First-principles data

Mg2SnO4 (space group C2/m) (-0.75% uniaxial strain along [100]) was studied in HSE06, where its effective mass of electrons equals 0.32 mₑ. HfMnAuRh (space group F-43m) was studied in PET-OMat-S (machine-learned potential), where its heat of formation equals -0.40 eV per atom. Ta2CoSi2 (space group P4/mbm) was studied in HSE06, where its calculated band-gap energy equals 0.00 eV. Within r²SCAN, Ta2CrMo (space group P4/mmm) is found to have an atomic volume of 15.7 Å^3/atom. Within HSE06, rhombohedral RbKSrCr₂O₈ (space group R3m) (+4.5% (0001) biaxial strain) (remark: doubtful) is found to have a directionally averaged hole effective mass (harmonic mean) of 3.594 mₑ. MoSe3 (space group P21/c) was studied in PBEsol, where its density of states N(E) averaged over approximately E_F ± 0.4 eV equals 0.443 states/eV per atom. Cs3SO4H (space group P-43m) was studied in r²SCAN, where its elastic stiffness c44 equals 10.44 GPa, its ν_VRH equals 0.279, its longitudinal sound speed in the polycrystalline material equals 3.085 km s⁻¹, its transverse acoustic velocity v_T in polycrystalline form equals 1.707 km s⁻¹ and its Debye temperature derived from elastic moduli equals 197.0 K. L12 PdCu₃ (+1% strain applied along the [001] axis) was studied in r²SCAN, where its atomic volume equals 12.5 Å^3/atom. Experiment gives unstrained PdCu3 (Pm-3m) a volume of 12.56 Å³/atom (diffraction).